Computed values

## hexagonal Zr₂PbN (P6₃/mmc)
DFT (r2SCAN) results
resistivity ρ at 300 K: 20.4 μΩ-cm

## orthorhombic Cu₄Te₅Se (Pmmn)
DFT (r2SCAN) results
resistivity ρ at 300 K: 79.7 μΩ-cm

## tetragonal NdIr₂P₂ (P4/nmm)
DFT (r2SCAN) results
resistivity ρ at 300 K: 33.4 μΩ-cm

## TaRhSi (Pnma)
DFT (r2SCAN) results
resistivity ρ at 300 K: 55.3 μΩ-cm

## BaAg4Al6 (P-6m2)
DFT-PBEsol results
resistivity ρ at 300 K: 17.5 μΩ-cm

## monoclinic Zr₅O₂N₅ (C2/m)
DFT (r2SCAN) results
resistivity ρ at 300 K: 58.1 μΩ-cm

## orthorhombic Sc₃Se₄ (Cmmm)
DFT-PBEsol results
resistivity ρ at 300 K: 25.0 μΩ-cm

## Zr3TaC3N (R3m)
DFT (r2SCAN) results
resistivity ρ at 300 K: 25.4 μΩ-cm

## monoclinic Ba₂CaGe₂N₂ (P2₁/m)
DFT-PBEsol results
resistivity ρ at 300 K: 57.6 μΩ-cm

## Hf4GaC2 (Cmcm)
DFT (r2SCAN) results
resistivity ρ at 300 K: 33.4 μΩ-cm

## monoclinic Hf₃ZrN₂ (C2/m)
DFT (r2SCAN) results
resistivity ρ at 300 K: 60.7 μΩ-cm

## rock-salt TaC (Fm-3m)
DFT (r2SCAN) results
resistivity ρ at 300 K: 19.2 μΩ-cm
lab value: resistivity = 30 μΩ cm (NaCl type)

## hexagonal Sc₆OsBi₂ (P6̄2m)
DFT (r2SCAN) results
resistivity ρ at 300 K: 272.2 μΩ-cm

## rock-salt TiC (Fm3̄m)
DFT-PBEsol results
resistivity ρ at 300 K: 12.5 μΩ-cm
lab value: resistivity = 59.5 μΩ cm (NaCl type)

## hexagonal Hf₄GeN₃ (P6₃/mmc)
DFT (r2SCAN) results
resistivity ρ at 300 K: 37.5 μΩ-cm

## hexagonal Ti₃SiC₂ (P6₃/mmc)
DFT (r2SCAN) results
resistivity ρ at 300 K: 18.8 μΩ-cm
lab value: resistivity = 22 μΩ cm (295 K)

## monoclinic ZrTiTe₄ (P2/m)
DFT (r2SCAN) results
remark: relaxed again to a volume 10% larger than its try's
resistivity ρ at 300 K: 154.2 μΩ-cm

## rhombohedral YZrN₂ (R3̄m)
DFT (r2SCAN) results
resistivity ρ at 300 K: 13.8 μΩ-cm

## LiAg3 (I4/mmm)
DFT (r2SCAN) results
resistivity ρ at 300 K: 3.8 μΩ-cm

## cubic Sm₄IrTl (F4̄3m)
DFT (r2SCAN) results
resistivity ρ at 300 K: 233.0 μΩ-cm

## hexagonal SmNbB₄ (P6/mmm)
DFT-PBEsol results
resistivity ρ at 300 K: 7.8 μΩ-cm

## Y2Ni3Si5 (Ibam)
DFT (r2SCAN) results
resistivity ρ at 300 K: 23.2 μΩ-cm

## orthorhombic Ti₃ZnO (Cmcm)
DFT-PBEsol results
resistivity ρ at 300 K: 48.3 μΩ-cm

## Zr2Ta2C3 (R-3m)
DFT (r2SCAN) results
resistivity ρ at 300 K: 19.0 μΩ-cm